Simulation summary

HISS gives the (100) face of AgS2Y (space group C2) (16.6 Å film) an E_vac − E_VBM of 7.04 eV.

PBEsol gives a (111) film of YbPb3 (about 8 Å thick, with Pd for the outermost Pb) (remark: doubtful: the average over energy may be far from the value at the Fermi level itself, and can even change the other way) an average DOS within approximately ±0.2 eV of the Fermi level of 3.729 states/eV per atom.

WC predicts that Br_O (4-fold site) in M-NbO4Y (1 in 16) has a calculated largest energy gap near the Fermi level of 3.056 eV and a calculated ε(lowest unoccupied) − ε(highest occupied) of 0.200 eV. Measurements on undoped NbO4Y (monoclinic fergusonite, C2/c) find a band gap of 4.55 eV (powder, UV-vis diffuse reflectance).

PBEsol predicts that a neutral Au-on-Al antisite in Pd4Au3Al (space group I4/mmm) (32-atom cell, from the pure elements) has a formation energy E_f of 2.37 eV.

LDA gives a neutral S vacancy (site 2 of 3) in TiMn2S6 (space group P-3m1) (36-atom cell, from the pure elements) (remark: doubtful: it includes the strain energy of another functional's geometry) a formation energy E_f of 2.10 eV.

r2SCAN predicts that Ga_Al in AlCrS4Zn (space group Imma) (1 in 4) has a total magnetization of the cell of 12 Bohr magnetons and a highest spin moment of any atom of 2.869 Bohr magnetons.

r2SCAN gives L21 InPd2Sc a lattice parameter a of 6.531 Å, a ρ of 8.885 g/cm³, an average nearest-neighbor distance of 2.828 Å and a separation of the closest pair of atoms of 2.828 Å.

PBEsol predicts that Ge23Se (space group P1) (close pair) has a calculated largest energy gap near the Fermi level of 0.220 eV and a calculated ε(lowest unoccupied) − ε(highest occupied) of 0.000 eV.

HSE06 predicts that the (001) surface of Cs2HgF4 (space group I4/mmm) (14.2 Å film) has a calculated bandgap energy of 3.93 eV.

r2SCAN predicts that Re substituting for Cr in Cr2GaC MAX phase (space group P63/mmc) (1 in 16) (remark: doubtful: the cells may be in different spin or electronic states, so their differences needn't come from the stated change) has a substitution energy E_sub of -1.09 eV.

SevenNet-0 (machine-learned potential) predicts that AgZn4 (space group I4/m) has an elastic constant C11 of 85.67 GPa, an elastic constant C12 of 72.58 GPa, an elastic constant C13 of 71.25 GPa, an elastic constant C33 of 88.64 GPa and an elastic constant C44 of -2.64 GPa.

r2SCAN0 predicts that Pt_Mg in pyrite-type MgO2 (12.5% Pt) (remark: doubtful: the cells may differ in a second way, such as a distortion that only some of them made, so their differences needn't come from the stated change) has a calculated largest energy gap near the Fermi level of 3.205 eV and a calculated ε(lowest unoccupied) − ε(highest occupied) of 3.205 eV. Experiment gives MgO2 (Pa-3) an optical gap of 4.41 eV (nanostructure, UV-Vis absorption).

r2SCAN+rVV10 gives the (100) surface of WCrB (space group Pnma) (8.8 Å film) a surface energy σ of 3.90 J/m2.

HSE06 gives the (100) face of Al4As3GaSb2 (space group I-4m2) (8.3 Å film) a conduction band minimum below the vacuum level of 3.96 eV.

r2SCAN gives the (010) face of O4PdPtRb2 (space group Amm2) (12.1 Å film) a calculated bandgap energy of 0.00 eV.

HSE06 predicts that Ge_Bi in BiTi6Zn (space group Pm-3) (1 in 4) has an average DOS within approximately ±0.4 eV of the Fermi level of 0.942 states/eV per atom.